{"formula": "Ni2Si", "sg": "Fm-3m", "xc": "GFN1-xTB (tight binding)", "lowest optical phonon at the zone centre (negative if imaginary) [cm⁻¹]": 131.4}
{"formula": "ordered Mg0.5Cd0.5Te", "sg": "R3m", "xc": "DFT-PBE", "lowest optical phonon at the zone centre (negative if imaginary) [cm⁻¹]": 33.50}
{"formula": "ordered W0.5Mo0.5Ni3", "sg": "P-6m2", "xc": "EAM (force field)", "lowest optical phonon at the zone centre (negative if imaginary) [cm⁻¹]": -92.82}
{"formula": "La4Zr3O12", "sg": "R-3", "xc": "MACE-MPA-0 (machine-learned potential)", "lowest optical phonon at the zone centre (negative if imaginary) [cm⁻¹]": 58.27}
{"formula": "InGaO3", "sg": "R3c", "case": "ε_[0001] = +3%, uniaxial", "xc": "DFT-PBEsol", "lowest optical phonon at the zone centre (negative if imaginary) [cm⁻¹]": 128.9}
{"formula": "LiPd", "sg": "P-6m2", "xc": "PET-OMAD-S (machine-learned potential)", "lowest optical phonon at the zone centre (negative if imaginary) [cm⁻¹]": 189.4}
{"formula": "Ba2ZrTiO6", "sg": "Fm-3m", "xc": "DFT (LDA)", "lowest optical phonon at the zone centre (negative if imaginary) [cm⁻¹]": 124.0, "mean electronic relative permittivity": 5.687, "long-wavelength refractive index (mean over directions)": 2.385, "birefringence (extraordinary less ordinary index)": 0.000}
{"formula": "CdI2-type HfS2", "case": "ε_[1-100] = -1%, uniaxial", "xc": "r²SCAN+D3(BJ)-ATM", "lowest optical phonon at the zone centre (negative if imaginary) [cm⁻¹]": 156.3, "mean electronic relative permittivity": 7.468, "long-wavelength refractive index (mean over directions)": 2.733, "expt.": "unstrained HfS2 (P-3m1): electronic permittivity 6.2 (in the basal plane), refractive index 2.49"}